First-principles data

Experiment gives BiLiO3 (Pccn) an optical gap of 1.63 eV (diffuse reflectance).
Task: estimate the HSE06+D3(BJ) result for BiLiO3 (space group R-3c, no. 167).
Answer: calculated bandgap energy 1.71 eV

Task: estimate the SevenNet-l3i5 (machine-learned potential) result for CaF2-type CoSi2.
Answer: minimum optical phonon frequency ω_min at the Γ point (imaginary modes negative) 286.2 cm^-1

Task: estimate the MACE-MPA-0 (machine-learned potential) result for ZrTi3Si4 (space group Pmm2).
Answer: volume per atom 15.6 A^3/atom

Task: estimate the revPBE result for GeO4Ti (space group P21/c, no. 14) (remark: doubtful: it includes the strain energy of another functional's geometry).
Answer: ΔE_f -2.09 eV/atom

Experimentally, GeSe (Pnma) has a volume of 22.57 Å³/atom (diffraction).
Q: What does rSCAN give for rock-salt GeSe (space group Fm-3m)?
A: The volume per atom is 22.1 A^3/atom.

Task: estimate the DFT-PBE result for W3MoO12 (space group Pmm2) (-2.4% biaxial strain in the (001) plane, other dimensions held).
Answer: total energy per atom referenced to zero strain 27.10 meV atom⁻¹ and average in-plane stress (tensile positive) -12.53 GPa

Q: What does PET-MAD-S 1.6 (machine-learned potential) give for ordered W0.6Mo0.4 (space group Fmmm, no. 69) (-1% (001) biaxial strain)?
A: The volume per atom is 15.7 A^3/atom.

Q: What does PBE0 give for Al3NP2 (space group P3m1, no. 156)?
A: The calculated lowest direct bandgap is 1.553 eV.

Q: What does PET-MAD-S 1.6 (machine-learned potential) give for ordered Ge2.5Si0.5N4 (space group F-43m, no. 216) (+3% (111) biaxial strain)?
A: The volume per atom is 10.1 A^3/atom.

Task: estimate the DFT-PBEsol result for SiGeO4 (space group Cmmm) (-2.25% biaxial strain in the (001) plane, other dimensions held).
Answer: mean nearest-neighbour distance 1.780 Å, distance from oxygen to the closest atom in its first coordination shell 1.751 Å and longest O–neighbour distance in the first coordination sphere 1.871 Å

When Pt (Fm-3m) is measured, the density is 21450 kg/m³ (cubic, 293 K) and a = 3.923 Å (cubic, 300 K).
Q: What does DFT-PBE give for Pt?
A: The volumetric mass density is 20.77 g cm⁻³, the mean nearest-neighbour distance is 2.804 Å, the lattice parameter along the a axis is 3.966 Å and the mean Pt-site bond distance (CN = 12) is 2.804 Å.

In experiments on Cd (hcp, P63/mmc) at ambient pressure, a = 2.974, c = 5.606 Å (298 K). In experiments on Cd (hexagonal, P63/mmc) at ambient pressure, the density is 8.6 g/cm³.
Task: estimate the DFT-PBEsol result for hcp Cd (6 GPa).
Answer: lattice parameter along the a axis 2.913 Å, c-axis length 5.248 Å, volumetric mass density 9.679 g cm⁻³, mean nearest-neighbour distance 2.913 Å, distance from cadmium to the closest atom in its first coordination shell 2.913 Å and longest Cd–neighbour distance in the first coordination sphere 3.117 Å

Q: What does PET-OMAD-S (machine-learned potential) give for MgZn5O6 (space group P-4m2) (+1.5% uniaxial strain along [100])?
A: The volume per atom is 11.9 A^3/atom.

Q: What does PBE+D3(BJ) give for Cd2Ti2P3Cl3 (space group C2/m) (remark: doubtful)?
A: The mean clamped-ion dielectric constant is 14.14 and the static refractive index n(0) averaged over directions is 3.760.

Task: estimate the Stillinger-Weber (force field) result for ordered ZnS0.875Te0.125 (space group P3m1, no. 156).
Answer: volume per atom 21.1 A^3/atom

When unstrained NTa (ε, hexagonal, P-62m) is measured, the band gap is 0 eV (a metal, no gap).
Q: What does DFT-PBEsol give for ε-NTa (space group P-62m, no. 189) (+0.8% axial strain in the [0001] direction)?
A: The calculated bandgap energy is 0.00 eV.